DFT results

L10 iron platinum in P4/mmm, no. 123, at 4 GPa; PBEsol+DMFT; maximum dynamically screened moment of a d shell in the paramagnetic state 2.476 Bohr magnetons; maximum instantaneous local moment of a d shell 2.748 Bohr magnetons
C8H4N2S2 in P21/c, no. 14, at 6 GPa; r²SCAN+D3(BJ); effective mass of electrons 3.36 m_e
Pb2H4O2SSe in Pc; rVV10; cell volume per atom 17.5 Å³/atom
NaTbO2 in Imma, no. 74; SevenNet-0 (machine-learned potential); G_VRH 61.92 GPa; polycrystalline Young's modulus (Hill) 154.6 GPa; frequency of the highest optical mode at Γ in the computed cell 511.8 cm^-1; relative energy E_rel (reference: R-3m ordering) 81.61 meV per atom; VRH Poisson's ratio 0.249; longitudinal wave speed cL in a polycrystal 5.356 km/s
BiAsTe in Pnma, no. 62; PBEsol; G_VRH 23.77 GPa; polycrystalline Young's modulus (Hill) 58.36 GPa; VRH Poisson's ratio 0.228; longitudinal wave speed cL in a polycrystal 2.898 km/s; vt (polycrystal) 1.721 km/s; Debye temperature derived from elastic moduli 186.0 K
Mn5Si3-type pentatitanium trisilicide; PBEsol; R(589 nm) 56.40 %; index of refraction at 589 nm 2.996; extinction coefficient at 589 nm 3.394; index of refraction at 193 nm 2.159; extinction coefficient at 193 nm 2.426
V2CrMn in Fm-3m, no. 225; SOGGA11; enthalpy of formation -0.20 eV/atom
PdGaSn in P4mm, no. 99, at 4 GPa; PBEsol; cell volume per atom 17.6 Å³/atom
In2Al4P5Sb in P3m1; SCAN (remark: doubtful: it includes the strain energy of another functional's geometry); enthalpy of formation -0.50 eV/atom
Ca2NiN2 in C2/m, no. 12; PET-OMat-S (machine-learned potential); enthalpy of formation -0.64 eV/atom
Au3Ag in I4/mmm, no. 139; HSE06; calculated Eg 0.00 eV
Sr2Ga2Se5 in Ima2, no. 46; r2SCAN; effective mass of electrons 0.32 m_e
Mg3Hg2S3Te2 in I-4m2; PET-MAD-S 1.6 (machine-learned potential); C44 24.36 GPa; VRH Poisson's ratio 0.339; longitudinal wave speed cL in a polycrystal 3.811 km/s; vt (polycrystal) 1.881 km/s; Debye temperature derived from elastic moduli 207.6 K
HfAuZn4 in P6/mmm, no. 191, -2.4% uniaxial strain along [0001], other dimensions held; PBEsol; calculated Eg 0.00 eV
DyAgCu4 in F-43m, no. 216, -1% biaxial strain in the (111) plane; PBEsol (remark: doubtful); DOS within ~0.2 eV of EF 1.435 states/eV per atom; spin polarization P close to the Fermi level -61.81 %
Ba2CuO3 in Immm, no. 71, -2.4% biaxial strain in the (001) plane; r2SCAN; calculated Eg 0.00 eV
Hg2Be5S7 in I-4m2, no. 119; r2SCAN; calculated direct band gap 1.253 eV
Nb2CrFe3 in P63/mmc, no. 194, +2.4% uniaxial strain along [0001], other dimensions held; PBEsol; DOS within ~0.4 eV of EF 1.364 states/eV per atom; spin polarization P close to the Fermi level -11.76 %; largest single-site spin moment (m_max) 0.866 Bohr magnetons; E_strain 8.416 meV per atom; longitudinal stress in uniaxial tension (+) or compression (−) 8.465 GPa
CrNiSi in Pnma, spins parallel; HSE06; magnetic moment per atom 1.21 Bohr magnetons per atom
C10H2CuF12O4 in P-1, no. 2, at 2 GPa; r²SCAN+D3(BJ); cell volume per atom 10.2 Å³/atom [measured: C10H2CuF12O4 (P-1) at ambient pressure: volume 12.02 Å³/atom (100 K, diffraction)]
C10H22MgN4O16P4 in P-1, no. 2, at 4 GPa; PET-OMAD-S+D3(BJ) (machine-learned potential); cell volume per atom 7.9 Å³/atom [measured: C10H22MgN4O16P4 (P-1) at ambient pressure: volume 9.42 Å³/atom (294 K, diffraction)]
Cu2HgGeS3Se in Cm, no. 8; PET-OMAD-S (machine-learned potential); wavenumber of the lowest-lying optical phonon at the Brillouin zone centre (negative if imaginary) 36.93 cm^-1
Mn3Cu2IrSi6 in C2/m, no. 12; r2SCAN; cell volume per atom 11.5 Å³/atom
TiIr2 in Cmmm, no. 65; PBEsol (remark: without LO-TO splitting); maximum zone-center phonon frequency (no LO-TO splitting) 312 cm^-1
SnCd3STe3 in P3m1, +1.6% biaxial strain in the (11-20) plane; MS0; cell volume per atom 34.2 Å³/atom
MnFe2Si in P4/mmm, spins parallel; r2SCAN; DOS within ~0.4 eV of EF 0.507 states/eV per atom; spin polarization P close to the Fermi level 75.70 %; largest single-site spin moment (m_max) 3.041 Bohr magnetons
CaMnAs2 in I4/mmm, at 1.5 GPa; PBEsol; DOS within ~0.2 eV of EF 0.369 states/eV per atom; largest single-site spin moment (m_max) 2.871 Bohr magnetons
Hf2Ti2MoIr3 in I-4m2, no. 119; PET-MAD-S 1.6 (machine-learned potential); enthalpy of formation -0.84 eV/atom
Al7PAs4Sb2 in R3m, no. 160; PBEsol; cell volume per atom 24.2 Å³/atom
Ba6Zn2AgIn3 in Immm, no. 71; HSE06; cell volume per atom 37.3 Å³/atom
Po3P2 in R-3m; r²SCAN+D3(BJ); cell volume per atom 27.4 Å³/atom
PbLiSeF in P4/nmm, no. 129; LDA; wavenumber of the lowest-lying optical phonon at the Brillouin zone centre (negative if imaginary) 53.15 cm^-1